When rhombohedral TiPbF6 (R-3m, no. 166) is calculated with r²SCAN, the density is 5.79 g/cm3 and the atomization energy per atom is 4.88 eV/atom.

We ran r²SCAN on cubic AlBeB (F-43m, no. 216) and found that its magnetic moment per atom is 0.00 μB per atom.

We ran HSE on monoclinic SbAs3Te6 (Pm, no. 6) and found that its calculated band gap is 0.48 eV.

As measured, BiKP2S6 (P21) has an optical gap of 2.3 eV (give or take 0.1, at room temperature, by diffuse reflectance, on a powder). We ran HSE on monoclinic BiKP2S6 (P2_1, no. 4) and found that its calculated band gap is 3.06 eV.

As measured, NaNbO3 (Pm-3m) has a volume of 12.24 Å³/atom (diffraction). As measured, NaNbO3 (rhombic, Pbcm) has a formation enthalpy of -1325 kJ/mol (298 K). We ran DFT-LDA on NaNbO3 (Pm-3m) (compare: structure) and found that its DFT-LDA atomic volume is 12.00 Å3/atom and its E_f (LDA) is -2.774 eV/atom.

When hexagonal Cu3Pt2K (P6/mmm, no. 191) is calculated with r²SCAN, the shear modulus is 41 GPa and the modulus of elasticity is 107 GPa.

We ran r²SCAN on orthorhombic WNpB4 (Pbam, no. 55) (remark: the magnetic order is undecided) and found that its largest atomic magnetic moment is 3.10 Bohr magnetons, its spontaneous magnetization is 0.00 T, its modulus of the electron spin polarization P(E_F) is 0.0 % and its ferromagnetic stabilization energy relative to the lowest competing magnetic order is -39 meV per magnetic atom.

When monoclinic BaCaH6N2 (Pm, no. 6) is calculated with r²SCAN, the magnetic moment per atom is 0.00 μB per atom.

We ran r²SCAN on tetragonal FeLi2NaAs2 (I-42d, no. 122) and found that its magnetic moment per atom is 0.00 μB per atom.

In the lab, LaF3 (P-3c1) shows a band gap of 9.7 eV. When tetragonal LaF3 (I4/mmm, no. 139) is calculated with HSE, the calculated band gap is 7.83 eV.

When tetragonal SnRhNa (P4/nmm, no. 129) is calculated with r²SCAN, the E_f is -0.42 eV/atom.

When LiAcTc2O6 (R-3) is calculated with r²SCAN, the average volume per atom is 12.0 Å3/atom.

We ran r²SCAN on double perovskite MoYBa2O6 and found that its E_f is -3.08 eV/atom.

When orthorhombic Mn12F23 (Imm2, no. 44) is calculated with r2SCAN+U+rVV10, the average volume per atom is 13.2 Å3/atom.

We ran r²SCAN on half-Heusler SnAuMg and found that its magnetic moment per atom is 0.00 μB per atom.

We ran r²SCAN on rhombohedral Mg4SrSiSb2 (R-3m, no. 166) and found that its magnetic moment per atom is 0.00 μB per atom.